Simulation summary

According to GGA-PBE, a freestanding sheet of VTiSe₂Te₂ (remark: doubtful) has a work function of 4.65 eV. At the GGA-PBEsol level, TaNb2P3 (space group Fdd2) shows a volume of 15.5 Å³ per atom. According to r2SCAN meta-GGA, InScYN₃ (space group I4mm, tetragonal) ((100) in-plane biaxial strain of +2%) (remark: without LO-TO splitting) has a top optical phonon of 569 cm⁻¹. At the PET-OMat-S (machine-learned potential) level, Ta3C2Si (space group P63/mmc) (-1.5% biaxial strain in the (0001) plane) shows an energy relative to the unstrained cell of 7.108 meV/atom and a mean in-plane stress, positive in tension of -6.084 GPa. At the GGA-PBE level, ordered FeSn₀.₂₅Ge₁.₇₅ (space group Amm2, orthorhombic) ((100) in-plane biaxial strain of +1%) shows a density of states within about 0.4 eV of the Fermi level of 0.523 states/eV per atom, a spin polarisation near the Fermi level of -24.31 % and a largest spin moment on one atom of 1.326 μB. According to SevenNet-l3i5 (machine-learned potential), InNaO₂ (space group R-3m, rhombohedral) has a volume of 12.9 Å³ per atom. At the GGA-PBE level, NbTaLi₂S₆ (space group R3, rhombohedral) shows a volume of 20.0 Å³ per atom. At the r2SCAN meta-GGA level, RhHgPb4 (space group I422) (+1.5% uniaxial strain along [100], other dimensions held) shows a density of states within about 0.2 eV of the Fermi level of 0.560 states/eV per atom, an energy relative to the unstrained cell of 1.298 meV/atom and a uniaxial stress, positive in tension of 1.139 GPa. According to TPSS, HgCdBa₂S₄ (space group Pmn2₁, orthorhombic) (remark: doubtful: it includes the strain energy of another functional's geometry) has an energy of formation of -1.28 eV per atom. According to PET-OMAD-S+D3(BJ) (machine-learned potential), MoW₃S₂Se₆ (space group P3m1, trigonal) (-2% axial strain in the [1-100] direction) has an energy relative to the unstrained cell of 4.861 meV/atom and a uniaxial stress, positive in tension of -4.298 GPa. At the GGA-PBE level, Ga₂In₆Te₇S (space group Amm2, orthorhombic) shows a volume of 31.7 Å³ per atom. At the DFT-LDA level, HfZr2VN4 (space group P4mm) shows a density of states within about 0.2 eV of the Fermi level of 0.549 states/eV per atom, a spin polarisation near the Fermi level of 32.84 % and a largest spin moment on one atom of 1.247 μB. According to WC+SOC, HgF2 (space group P42/mnm) has a computed band gap of 1.53 eV. At the GGA-PBE level, Ni₄PtCu₂Fe (space group P4mm, tetragonal) shows a density of states within about 0.2 eV of the Fermi level of 0.863 states/eV per atom, a spin polarisation near the Fermi level of -50.26 % and a largest spin moment on one atom of 2.887 μB. According to MACE-MPA-0 (machine-learned potential), Mg₂GeSiO₆ (space group R3, rhombohedral) ((0001) in-plane biaxial strain of +0.5%) has an energy relative to the unstrained cell of 0.706 meV/atom and a mean in-plane stress, positive in tension of 2.341 GPa. At the PET-OMat-S (machine-learned potential) level, VGaSr₂O₆ (space group P4/mmm, tetragonal) shows a bulk modulus of 149 GPa. According to PET-OMat-S (machine-learned potential), In₄Ag₆AuCu (space group Cm, monoclinic) has a lowest optical phonon at the zone centre (negative if imaginary) of 30.52 cm⁻¹. According to DFT-LDA, Si3As4 (space group P-43m) (on the lattice of Ge3As4) has a Poisson's ratio (Hill average) of 0.206, a longitudinal speed of sound in a polycrystal of 4.930 km/s, a transverse speed of sound in a polycrystal of 3.001 km/s and an elastic Debye temperature of 351.5 K. At the r2SCAN+D3(BJ) level, ZrWS₃Se (space group P3m1, trigonal) ((0001) in-plane biaxial strain of -1.2%) (remark: doubtful) shows a density of states within about 0.2 eV of the Fermi level of 0.195 states/eV per atom. According to r2SCAN meta-GGA, a freestanding sheet of ReMoS₄ (in the unit cell of MoReSe₄) has a density of states within about 0.2 eV of the Fermi level of 0.426 states/eV per atom. According to MACE-MPA-0 (machine-learned potential), spinel CdLu₂S₄ has a volume of 24.7 Å³ per atom. Measurements on it find a volume of 23.41 Å³/atom (diffraction). According to PBE+D3(BJ), HfTe2 (space group P-3m1) (remark: without LO-TO splitting) has a top optical phonon of 184 cm⁻¹. At the PET-OMat-S (machine-learned potential) level, Cr₂ZnO₄ (space group I4₁/amd, tetragonal) (remark: doubtful) shows a bulk modulus of 172 GPa. Experimentally, Cr2ZnO4 (spinel, Fd-3m) has a bulk modulus of 183.1 GPa. According to GGA-PBE, InTiCN (space group P4/mmm) has a volume of 11.9 Å³ per atom. According to optB88-vdW, CaC2-type LuC₂ has a lowest optical phonon at the zone centre (negative if imaginary) of 318.3 cm⁻¹. At the DFT-LDA level, VTl₂CS (space group P-6m2, hexagonal) ((10-10)-layered antiferromagnetic order) (remark: doubtful) shows a net moment of 0.00 μB per atom. At the SCAN level, Cr3Si-type AlMo₃ shows a computed band gap of 0.00 eV. When it is measured, the band gap is 0 eV (A15, a metal, no gap). According to PET-OMat-S (machine-learned potential), Rh₄TaScLi₂ (space group R-3m, rhombohedral) has a volume of 14.6 Å³ per atom. According to GGA-PBEsol, MoKS₂ (space group P-1, triclinic) (uniaxial ε_[100] = +2%, ε_⊥ = 0) has a computed smallest direct gap of 0.810 eV. At the r2SCAN meta-GGA level, Rb3Cl2Br (space group P-3m1) shows a mean electron mass of 0.36 electron masses. According to PBE+U, RbTl7Mn2O6 (space group C2/m) has a volume of 22.3 Å³ per atom. According to GGA-PBE, SnTa₃O₆ (space group P6₃/mcm, hexagonal) has a density of 8.704 g/cm³, a mean distance to the nearest neighbour of 2.160 Å, a lattice constant a of 5.113 Å, a lattice constant c of 12.77 Å and a mean distance from the O site to its 3 nearest neighbours of 2.121 Å.